First-principles data

crystal & symmetry & system & functional & remark & result & experiment \\
\hline
orthorhombic Rb$_{2}$Ni$_{3}$Te$_{4}$ & Fmmm, no. 69 & - & PBE & - & magnetic moment per atom 0.00 μB per atom & - \\
GdBiO2Br2 & P4mm & - & r2SCAN+rVV10 & - & atomic volume 20.4 Å³ per atom & - \\
monoclinic Rb$_{2}$CoBr$_{4}$ & P2$_{1}$/m, no. 11 & - & r2SCAN+U & - & magnetic moment per atom 0.00 μB per atom & - \\
monoclinic Ba$_{3}$Ti$_{2}$O$_{7}$ & C2, no. 5 & - & r²SCAN & - & magnetic moment per atom 0.00 μB per atom & - \\
tetragonal Co$_{2}$Ni$_{3}$Al$_{6}$ & P4/mmm, no. 123 & - & r²SCAN & - & E$_{form}$ -0.59 eV/atom & - \\
hexagonal NaBeAs & P6$_{3}$/mmc, no. 194 & - & r2SCAN+rVV10 & - & E$_{form}$ -0.53 eV/atom & - \\
tetragonal CuGaI$_{4}$ & I$\bar{4}$, no. 82 & - & PBE & - & magnetic moment per atom 0.00 μB per atom & - \\
monoclinic Li$_{2}$ZnSiS$_{4}$ & Pc, no. 7 & - & HSE06 & - & calculated bandgap energy 4.68 eV & Li2ZnSiS4 (orthorhombic): band gap = 3.9 eV \\
YFe2H6 & P4/nmm & - & r²SCAN & - & site magnetic moment (max.) 2.87 μ_B; saturation magnetization 0.00 T; absolute DOS spin polarization at E$_{F}$ 0.0 %; energetic preference for ferromagnetism over the lowest-lying alternative ordering -55 meV per magnetic atom & - \\
tetragonal EuSO$_{4}$ & P4/n, no. 85 & - & r2SCAN+rVV10 & - & magnetic moment per atom 1.17 μB per atom & - \\
K2NbO3(OH) & Cm & - & r²SCAN & - & E$_{form}$ -2.27 eV/atom & - \\
Th2Al & I4/mcm & - & r²SCAN & - & shear modulus μ 28 GPa; E 75 GPa & - \\
EuPt5InP2 & P4/mmm & - & r²SCAN & - & density ρ 14.48 g cm⁻³; energy relative to the most stable decomposition products 75 meV/atom; crystal binding energy relative to isolated atoms 5.20 eV/atom; D(E$_{F}$) 0.58 per eV per atom & - \\
tetragonal Cs$_{2}$Ti$_{2}$BeAs$_{4}$ & P4$_{2}$/mcm, no. 132 & - & r2SCAN+rVV10 & - & calculated minimum direct band gap 0.90 eV & - \\
half-Heusler NbRhSn & - & - & r²SCAN & - & density ρ 8.91 g cm⁻³; energy relative to the most stable decomposition products -171 meV/atom; crystal binding energy relative to isolated atoms 5.62 eV/atom & density = 9.06 g/cm³ (AgAsMg type, powder, X-ray density) \\
monoclinic MnFeO$_{3}$ & C2, no. 5 & - & PBE+U & - & atomic volume 10.6 Å³ per atom & - \\
GdGaO3 & Pnma & - & r²SCAN & - & density ρ 8.14 g cm⁻³; energy relative to the most stable decomposition products 24 meV/atom; crystal binding energy relative to isolated atoms 6.01 eV/atom & - \\
LiLuO2 & P21/c & compare: structure & LDA against the same structure & - & total energy in the local density approximation minus that of the lower structure in the attempt's report 18 meV/atom & - \\
orthorhombic NaTiO$_{2}$F & Pnma, no. 62 & - & r²SCAN & - & bulk modulus K 118 GPa & - \\
orthorhombic Na$_{2}$PtAs & Cmcm, no. 63 & - & r²SCAN & - & magnetic moment per atom 0.00 μB per atom & - \\
cubic CsRbMg$_{2}$F$_{6}$ & Fm$\bar{3}$m, no. 225 & - & HSE06 & - & calculated bandgap energy 9.03 eV & - \\
monoclinic CoTiF$_{8}$ & C2/m, no. 12 & - & r2SCAN+U & - & E$_{form}$ -2.59 eV/atom & - \\
Ba3Ir4In4 & I-43m & - & r²SCAN & - & atomic volume 25.9 Å³ per atom & - \\
tetragonal Se$_{4}$O$_{12}$ & I$\bar{4}$, no. 82 & - & r2SCAN+D4 & - & magnetic moment per atom 0.00 μB per atom & - \\
tetragonal TiMn$_{4}$Cu$_{2}$Sn & I4/mmm, no. 139 & - & r2SCAN+rVV10 & - & atomic volume 14.8 Å³ per atom & - \\
LuOCl & R-3m & - & G0W0 with spin-orbit coupling & - & calculated bandgap energy 6.95 eV & - \\
trigonal Mn$_{2}$Co$_{3}$Sb & P$\bar{3}$m1, no. 164 & - & r²SCAN & - & magnetic moment per atom 1.67 μB per atom & - \\
germanane (GeH) & P6$_{3}$mc, no. 186 & - & HSE06 & - & calculated minimum direct band gap 1.78 eV & - \\
tetragonal CsRuSb & P4/nmm, no. 129 & - & PBE & - & E$_{form}$ -0.16 eV/atom & - \\
trigonal K$_{2}$Lu$_{2}$CuO$_{5}$ & P$\bar{3}$m1, no. 164 & - & r2SCAN+rVV10 & the magnetic order is undecided & site magnetic moment (max.) 0.60 μ_B; saturation magnetization 0.08 T; absolute DOS spin polarization at E$_{F}$ 100 %; energetic preference for ferromagnetism over the lowest-lying alternative ordering 0.0 meV per magnetic atom & - \\
hexagonal LiCaN & P6$_{3}$/mmc, no. 194 & - & r²SCAN & - & E$_{form}$ -0.70 eV/atom & LiCaN (Pnma): formation enthalpy = -217 kJ/mol (powder, high-temperature oxide melt drop solution calorimetry) \\
monoclinic Sr$_{2}$HfGeO$_{6}$ & C2/m, no. 12 & - & HSE06+D3 & - & calculated bandgap energy 6.62 eV & - \\